[HSE06 hybrid DFT] CaAl2GaSi (space group I4mm): average volume per atom = 19.5 Å3/atom
[DFT-LDA] SnGe8Pb3 (space group Pmm2): average volume per atom = 26.4 Å3/atom
[HISS] NbP2 (space group C2/m): average volume per atom = 15.6 Å3/atom
[MS-PBEl] Ga4NP2Sb (space group P3m1): average volume per atom = 20.2 Å3/atom
[r2SCAN meta-GGA] rock-salt MgSe (space group Fm-3m), -1.2% uniaxial strain along [001]: average volume per atom = 20.3 Å3/atom
[PET-MAD-S 1.6+D3(BJ) (machine-learned potential)] FrCdCl3 (space group Pm-3m): average volume per atom = 28.7 Å3/atom
[r2SCAN meta-GGA] BaSrBi2S5 (space group Cm): average volume per atom = 29.5 Å3/atom
[HSE06 hybrid DFT] GaAlB2P4 (space group Amm2): average volume per atom = 15.7 Å3/atom
[HSE12+SOC] Sr2Hg2PAs (space group P-6m2): average volume per atom = 26.5 Å3/atom
[OFR2] calcium titanate-type MgAl2O4, under uniaxial strain of +0.75% in the [100] direction: average volume per atom = 8.6 Å3/atom [expt.: unstrained MgAl2O4 (Fd-3m): volume 9.87 Å³/atom (diffraction)]
[r²SCAN+rVV10] PtAl4Si (space group P4/mmm): average volume per atom = 17.3 Å3/atom
[DFT (PBEsol)] ZrMo3B4 (space group Pmm2): average volume per atom = 10.8 Å3/atom
[DFT-LDA] MgYCu2 (space group P4/mmm): average volume per atom = 17.0 Å3/atom
[BLYP] Pt2Zn2Ga (space group P-3m1) (remark: doubtful: it relaxed to a cell whose proportions differ from the given one's by over 8%): average volume per atom = 17.9 Å3/atom
[r2SCAN meta-GGA] La2Pt2Zn (space group C2/m): average volume per atom = 22.8 Å3/atom
[r2SCAN meta-GGA] TiCuSiP (space group P4/nmm): average volume per atom = 13.6 Å3/atom